formula  symmetry  functional  result  measured
BeGeAsP  Cc  AFQMC on the volume (with the RPA's size correction)  B_AFQMC 89.6 GPa; volume from auxiliary-field quantum Monte Carlo 18.48 A^3/atom; volume correction ΔV/V from AFQMC -0.5 %  -
Ca2Ti3O8  C2/m  AFQMC on the volume (with the RPA's size correction)  B_AFQMC 131.6 GPa; volume from auxiliary-field quantum Monte Carlo 12.28 A^3/atom; volume correction ΔV/V from AFQMC -0.1 %  -
cubic magnesium fluorozirconate  -  AFQMC on the volume (with the RPA's size correction)  B_AFQMC 77.5 GPa; volume from auxiliary-field quantum Monte Carlo 15.72 A^3/atom; volume correction ΔV/V from AFQMC -1.0 %  -
scheelite zirconium orthogermanate  -  AFQMC on the volume (with the RPA's size correction)  B_AFQMC 240 GPa; volume from auxiliary-field quantum Monte Carlo 10.39 A^3/atom; volume correction ΔV/V from AFQMC -0.9 %  bulk modulus 238 GPa (high-pressure angle-dispersive powder X-ray diffraction), volume 10.41 Å³/atom (diffraction)
monoclinic GaAlO3  -  AFQMC on the volume (with the RPA's size correction and r2SCAN's curve)  B_AFQMC 185 GPa; volume from auxiliary-field quantum Monte Carlo 9.90 A^3/atom  -
Li3OCl  Pm-3m  AFQMC on the volume (with the RPA's size correction)  B_AFQMC 61.2 GPa; volume from auxiliary-field quantum Monte Carlo 11.38 A^3/atom; volume correction ΔV/V from AFQMC -0.3 %  -
Ca2AsF  Pmmn  AFQMC on the volume (with the RPA's size correction)  B_AFQMC 54.7 GPa; volume from auxiliary-field quantum Monte Carlo 22.48 A^3/atom; volume correction ΔV/V from AFQMC 0.9 %  -
NaYZrS4  P2/m  AFQMC on the volume (with the RPA's size correction and r2SCAN's curve)  B_AFQMC 31.7 GPa; volume from auxiliary-field quantum Monte Carlo 23.62 A^3/atom  -